In4BrClI2 (space group Cm), at 1.5 GPa by LDA → mean atomic volume 29.4 Å³/atom
Sn2GeSi5 (space group R3m), +2% biaxial strain in the (100) plane by PBEsol → mean atomic volume 24.4 Å³/atom
KNiF3 (potassium nickel fluoride) (space group P4/mmm) by PBEsol → mean atomic volume 12.7 Å³/atom
SnSiO4 (space group P-421m), +1.5% biaxial strain in the (001) plane by MACE-MPA-0 (machine-learned potential) → mean atomic volume 10.4 Å³/atom
orthorhombic CaTiO3 (space group Pnma), -1% biaxial strain in the (001) plane by SevenNet-l3i5 (machine-learned potential) → mean atomic volume 11.3 Å³/atom [lab value: unstrained CaTiO3 (Pnma): volume = 11.18 Å³/atom (diffraction)]
Ga3Al2P4As (space group Cm), +3% uniaxial strain along [001] by PBEsol → mean atomic volume 21.1 Å³/atom
WMoS2Se2 (space group P3m1), +0.75% biaxial strain in the (0001) plane by GFN1-xTB (tight binding) → mean atomic volume 18.5 Å³/atom
Ti-Al compound Ti3Al (space group Fm-3m) by MACE-MPA-0 (machine-learned potential) → mean atomic volume 16.2 Å³/atom [lab value: Ti3Al (P63/mmc): volume = 16.72 Å³/atom (300 K, diffraction)]